First-principles data

Crystal  Space group  Case  measured  Method  Remark  Result
AgCrP2S6  P2/c  uniaxial strain ∥ [001]: +1.2%  -  PBEsol+DMFT  not the ground state  maximum PM-phase persistent d-shell moment 3.155 Bohr magnetons; largest instantaneous d-shell moment m_inst 3.360 Bohr magnetons
PbRhSc3SiY3  P-6  ε_biax = -2.4% in the (0001) plane  -  PET-MAD-S 1.6 (machine-learned potential)  -  energy difference ΔE with respect to the unstrained lattice 8.473 meV/atom; average in-plane normal stress (+ tensile, − compressive) -2.375 GPa
IrO3Ru  Pm-3m  -  -  rev-vdW-DF2  doubtful  net magnetic moment μ 0.00 μB/atom
GaSe4Zr2  P2/m  -  -  MACE-MPA-0 (machine-learned potential)  -  atomic volume 26.0 Å³/atom
Rb4PtAs2  R-3m  -  -  PET-OMat-S (machine-learned potential)  without LO-TO splitting  highest-frequency Γ mode without LO–TO splitting 249 cm⁻¹
ordered CdPbSe0.5Te1.5  Fmm2  -  -  r²SCAN  -  atomic volume 39.3 Å³/atom
FeNaO2  R-3m  in the NaCoO2 lattice  unstrained FeNaO2 (R-3m): saturation moment per atom = 1.25 μB (in a saturating field, pulsed-field magnetization to 25 T)  GGA-PBEsol  -  net magnetic moment μ 0.25 μB/atom
ordered CdMnS0.5Se1.5  P1  uniaxial strain ∥ [001]: +1.2%  -  GGA-PBEsol  -  electron band mass 0.20 m0
Al6C3N2  R-3m  at 6 gigapascals  Al6C3N2 (R-3m) at ambient pressure: volume = 11.08 Å³/atom (diffraction)  r²SCAN  -  atomic volume 10.8 Å³/atom
Cr3Au  Pm-3n  -  -  PET-OMat-S (machine-learned potential)  -  lowest ω_opt(Γ) (< 0 if imaginary) 66.39 cm⁻¹
Rh3SbZn2  P-3m1  uniaxial strain ∥ [11-20]: -2.4%  -  LDA  -  density of states within about 0.2 eV of the Fermi energy 0.363 states/eV per atom
Ag2S4SnZn  P-42m  P-42m-ordered, unlike-pair fraction 33%  -  GGA-PBEsol  -  atomic volume 22.8 Å³/atom
Cu11Rh  C2/m  -  -  BLYP  -  computed E_g 0.00 eV
Ag2Cu2InMgSc2  P-4m2  -  -  PET-MAD-S 1.6 (machine-learned potential)  -  atomic volume 17.7 Å³/atom
Hf2FeSi  I-4m2  -  -  HSE  -  density of states within about 0.2 eV of the Fermi energy 0.508 states/eV per atom
C18H12N2S2  P-1  -  -  rVV10  -  atomic volume 10.4 Å³/atom
Ag2AsF5O  Imm2  ε_biax = -2% in the (001) plane  -  SevenNet-l3i5 (machine-learned potential)  -  atomic volume 18.0 Å³/atom
PtSn4-type IrSn4  -  ε_biax = -1.2% in the (010) plane  -  GGA-PBEsol  doubtful  density of states within about 0.2 eV of the Fermi energy 0.367 states/eV per atom
W2RuCo  P4/mmm  -  -  r²SCAN  -  bulk modulus B_0 313 GPa
4H-CSi  -  +1.2% shear, axes [1-100] and [0001]  unstrained CSi (cubic, F-43m): smallest direct gap = 6.0 eV (300 K)  GLLB-SC  -  computed lowest direct band-gap energy E_dir 4.713 eV
Nb2Se  C2/m  -  -  GGA-PBEsol  -  density of states within about 0.4 eV of the Fermi energy 0.601 states/eV per atom
Li2NbS4V  P-6m2  -  -  SevenNet-l3i5 (machine-learned potential)  -  formation energy -1.20 eV per atom
Fe6Ge6Mn  P6/mmm  -  -  GGA-PBEsol  -  density of states within about 0.4 eV of the Fermi energy 0.872 states/eV per atom; DOS spin polarization near E_F -49.11 %; highest spin moment of any atom 3.490 Bohr magnetons
anatase (O2Ti)  -  -  formation enthalpy = -939.7 kJ/mol (anatase, 298 K)  r²SCAN  -  formation energy -3.37 eV per atom
ZnNi5  Cmmm  -  -  r²SCAN  doubtful  orbital contribution to the magnetic moment of the most magnetic element 0.041 Bohr magnetons
Ta5C3P2  R-3m  +1.5% uniaxial strain along [0001]  -  HSE  -  density of states within about 0.2 eV of the Fermi energy 0.215 states/eV per atom
CaSr2PdO5  Immm  -  -  vdW-DF  doubtful: it includes the strain energy of another functional's geometry  formation energy -2.27 eV per atom
Zr6SiAs2  P-62m  on the lattice of Zr6SiSb2  -  r²SCAN  -  computed E_g 0.00 eV
Cu2GdP2  I4/mmm  -  -  MVS  -  density of states within about 0.2 eV of the Fermi energy 0.305 states/eV per atom; DOS spin polarization near E_F 4.10 %; highest spin moment of any atom 6.769 Bohr magnetons
Al3N4Sb  Cm  -  -  r²SCAN  -  atomic volume 14.4 Å³/atom
CoMoRu3Ti3  P4mm  -  -  r²SCAN  doubtful  formation energy -0.53 eV per atom
Ga2S3Te2  C2/m  -  -  rev-vdW-DF2  -  atomic volume 25.6 Å³/atom